Calculated properties

Calculations on GeHg2 (space group Fm-3m) with PBEsol yield a volume of 23.8 Å³/atom.

Calculations on GaIn (space group C2/m) with PBEsol yield a volume of 22.2 Å³/atom.

With PBE, we obtain for tetragonal potassium hexabromostannate (space group P4/mnc) (+1.2% biaxial strain in the (001) plane) a volume of 36.0 Å³/atom.

With GFN1-xTB (tight binding), we obtain for InN (indium nitride) (-4.5% biaxial strain in the (10-10) plane) a volume of 16.6 Å³/atom. In experiments on unstrained InN (P63mc), the volume is 15.39 Å³/atom (diffraction).

With PET-OMat-S (machine-learned potential), we obtain for Cd2HgTe3 (space group I-4m2) a volume of 36.6 Å³/atom.

Calculations on h-scandium nitride with MACE-MPA-0 (machine-learned potential) yield a volume of 13.4 Å³/atom. As measured, ScN (Fm-3m) has a volume of 11.46 Å³/atom (diffraction).

Calculations on Mn (space group Fm-3m) with r²SCAN yield a volume of 10.5 Å³/atom. When Mn (I-43m) is measured, the volume is 12.21 Å³/atom (298 K, diffraction).

Calculations on CdSe2Sn (space group P4mm) with LDA yield a volume of 25.0 Å³/atom.

Calculations on CdMgSSe (space group P3m1) with PBEsol yield a volume of 25.3 Å³/atom.

Calculations on beta-gallium(II) sulfide (space group P63/mmc) (-1.5% biaxial strain in the (0001) plane) with r2SCAN+D3(BJ) yield a volume of 21.1 Å³/atom. Experimentally, unstrained GaS (P63/mmc) has a volume of 21.57 Å³/atom (diffraction).

Calculations on 3C-SiC (space group F-43m) (-1.5% biaxial strain in the (110) plane) with GFN1-xTB (tight binding) yield a volume of 11.0 Å³/atom. Experimentally, unstrained SiC (F-43m) has a volume of 10.35 Å³/atom (diffraction).

With r2SCAN+D3(BJ), we obtain for O4Sc2Zn spinel (+1% biaxial strain in the (001) plane) a volume of 11.9 Å³/atom.

With PBEsol, we obtain for WS3 (space group P4/nmm) a volume of 29.2 Å³/atom.

Calculations on GaN (gallium nitride) (-2.4% uniaxial strain along [1-100]) with PBEsol yield a volume of 11.2 Å³/atom. In experiments on unstrained GaN (P63mc), the volume is 11.52 Å³/atom (diffraction).

Calculations on TiSiO4 (titanium orthosilicate) (space group Pmma) (+2.25% biaxial strain in the (001) plane) with PBE yield a volume of 21.0 Å³/atom.

With PET-OMat-S (machine-learned potential), we obtain for SnSiO4 (space group P2) (+1.5% uniaxial strain along [010]) a volume of 16.0 Å³/atom.

With PBE+D3(BJ), we obtain for monoclinic NbTe2 (space group C2/m) (-0.8% biaxial strain in the (001) plane) a volume of 24.4 Å³/atom. As measured, unstrained NbTe2 (C2/m) has a volume of 26.20 Å³/atom (diffraction).

With PET-OMat-S (machine-learned potential), we obtain for AlIn2N3 (space group P3m1) a volume of 14.2 Å³/atom.

Calculations on BaAl2PbO6 (space group R32) (at 3 GPa) with PBE yield a volume of 11.5 Å³/atom.

Calculations on F6LaLu (space group P2/m) (+2.4% uniaxial strain along [010]) with SevenNet-l3i5 (machine-learned potential) yield a volume of 16.1 Å³/atom.

Calculations on MnFeNi (space group I4mm) (+2.25% uniaxial strain along [001]) with PBE (remark: not the ground state) yield a volume of 11.2 Å³/atom.

Calculations on O6SnSr2Ti (space group P4/mmm) (at 2.5 GPa) with MACE-MPA-0 (machine-learned potential) yield a volume of 12.8 Å³/atom.

With r²SCAN, we obtain for C8GeSi7 (space group R3m) a volume of 10.5 Å³/atom.

With PBE, we obtain for C5Si4Sn (space group I-4m2) a volume of 11.5 Å³/atom.